{"formula": "rutile-type IrO2", "xc": "r²SCANh", "total magnetic moment per atom [μB/atom]": 0.3}
{"formula": "tetragonal CsAuI3 perovskite", "sg": "I4/mmm", "xc": "PBEsol", "E_form [eV/atom]": -0.7}
{"formula": "trirutile ZnTa2O6", "xc": "HSE06, corrected for spin-orbit coupling", "theoretical energy band gap [eV]": 4.5, "experimental value": "ZnTa2O6 (Pbcn): band gap 4.36 eV"}
{"formula": "Cs5 P5 Se12", "sg": "#81", "xc": "MS2", "E_form [eV/atom]": -0.7}
{"formula": "Ca3 Cr2 O12 Si3", "sg": "#230", "xc": "MS2", "V/N [Å^3/atom]": 11, "experimental value": "volume 10.79 Å³/atom (diffraction)"}
{"formula": "Cu2 O2 Sr1", "sg": "#141", "xc": "optB86b-vdW", "lattice parameter a [Å]": 5.446, "c [Å]": 9.851, "experimental value": "a = 5.48 Å (single crystal, X-ray diffraction)"}
{"formula": "pyrite-type RhSe2", "sg": "#205", "xc": "PBEsol", "V/N [Å^3/atom]": 18, "experimental value": "volume 17.84 Å³/atom (diffraction)"}
{"formula": "alpha-SnSe", "sg": "#62", "xc": "r²SCAN+rVV10", "total (electronic + ionic) dielectric constant": 30, "experimental value": "static permittivity 45 (orthorhombic, distorted NaCl)"}
{"formula": "chalcopyrite CuAlS2", "xc": "BLYP", "V/N [Å^3/atom]": 20, "experimental value": "volume 18.38 Å³/atom (diffraction)"}
{"formula": "rutile MgF2", "sg": "P42/mnm", "xc": "HSE06", "B_0 [GPa]": 101, "experimental value": "bulk modulus 100.99 GPa (rutile, single crystal, 298 K, adiabatic, Hill average from single-crystal constants, ultrasonic pulse)"}
{"formula": "Cd1 Cs1 Te3 Tm1", "sg": "#63", "xc": "vdW-DF3-opt2", "V/N [Å^3/atom]": 36, "experimental value": "volume 36.54 Å³/atom (293 K, diffraction)"}
{"formula": "Cd2 O7 Re2", "sg": "#227", "xc": "HSE06, corrected for spin-orbit coupling", "E_form [eV/atom]": -1.3}
{"formula": "B1 Bi3 O9 Te1", "sg": "#173", "case": "with r2SCAN cell and atomic positions", "xc": "B3LYP", "theoretical minimum direct band gap [eV]": 4.56}
{"formula": "full-Heusler Co2TiSn", "xc": "PBE", "E_form [eV/atom]": -0.4, "experimental value": "formation enthalpy -154 kJ/mol (powder, 298 K, high-temperature direct synthesis calorimetry)"}
{"formula": "zinc-blende GaN", "xc": "revTPSS", "TO phonon frequency at Γ [cm^-1]": 530, "experimental value": "zone-centre TO phonon 555 cm⁻¹ (zincblende, 298 K, Raman)"}
{"formula": "NaCl-type CaSe", "case": "r2SCAN+rVV10 optimized structure", "xc": "PBE0", "theoretical minimum direct band gap [eV]": 4.71, "experimental value": "smallest direct gap 4.9 eV (NaCl type, single crystal, 2 K, direct gap at X point)"}
{"formula": "Heusler Co2MnGe", "xc": "PBE+D3", "E_form [eV/atom]": -0.3, "experimental value": "formation enthalpy -126.4 kJ/mol (powder, 298 K, high-temperature direct synthesis calorimetry)"}
{"formula": "Sr2CuO2Cl2", "sg": "I4/mmm", "xc": "revPBE", "remark": "it relaxed far from the starting structure", "μ_spin(Cu) [Bohr magnetons]": 0.00, "experimental value": "ordered moment 0.34 μB (K2NiF4 type, single crystal, for Cu, 10 K, neutron diffraction)"}
{"formula": "orthorhombic CaZrO3", "xc": "r²SCANh", "E_form [eV/atom]": -3.6, "experimental value": "formation enthalpy -1765.2 kJ/mol (298 K)"}
{"formula": "fluorite-type TbO2", "case": "valence configuration includes 4f", "xc": "r²SCANh", "lattice parameter a [Å]": 5.232, "experimental value": "a = 5.213 Å (fluorite, 298 K)"}
{"formula": "B6 Gd1", "sg": "#221", "xc": "rev-vdW-DF2", "remark": "in its own antiferromagnetic order", "total magnetic moment per atom [μB/atom]": 0.0}
{"formula": "D023 ZrAl3", "sg": "I4/mmm", "xc": "PBE", "V/N [Å^3/atom]": 17, "experimental value": "volume 17.34 Å³/atom (diffraction)"}
{"formula": "inverse spinel Fe2TiO4", "sg": "#74", "xc": "PBEsol", "E_form [eV/atom]": -1.9, "experimental value": "Fe2TiO4 (ulvöspinel, Fd-3m): formation enthalpy -1493.8 kJ/mol (298.15 K)"}
{"formula": "Na2SO3", "sg": "P-3", "xc": "rVV10", "lattice parameter a [Å]": 5.479, "c [Å]": 6.089, "experimental value": "a = 5.441, c = 6.133 Å"}